We ran DFT (PBEsol) on Cs3RbLi2In2Cl12 (R3m) and found that its me* is 0.72 mₑ.
When In3Ga3S2Se4 (Cm) is calculated with PBE+D3(BJ), the hole effective mass mh* harmonically averaged over directions is 0.196 mₑ.
We ran DFT-LDA on a (001) film of PbSe (about 9 Å thick, with Sn for the outermost Pb) and found that its ionisation energy is 4.62 eV.
When L10 NiFe (P4/mmm) is calculated with DFT (r2SCAN) (remark: doubtful: it includes the strain energy of another functional's geometry), the formation energy from the elements is -0.09 eV per atom.
We ran MACE-MPA-0 (machine-learned potential) on InGaScAlO6 (Cm) (remark: doubtful: the cell and its end members may not have kept one structure) and found that its energy relative to the composition-weighted average of InGaAl2O6 and InGaSc2O6 in their Cm forms is 13.58 meV/atom.
We ran DFT (r2SCAN) on CsNiCl3 (P6_3/mmc) and found that its calculated E_gap is 2.34 eV. As measured, it has an optical gap of 3.51 eV (powder, diffuse reflectance).
We ran DFT (PBEsol) on the (10-11) facet of Ni3Au2 (R-3m) (thickness t = 9.4 Å) and found that its N(E) within ~0.2 eV of EF is 1.392 states/eV per atom, its DOS spin polarization near EF is -68.05 % and its largest on-site spin moment is 0.766 μB.
We ran DFT (PBE) on the (100) facet of Ga5P2As2Sb (I-4m2) (thickness t = 8.0 Å) and found that its electron affinity χ is 4.01 eV.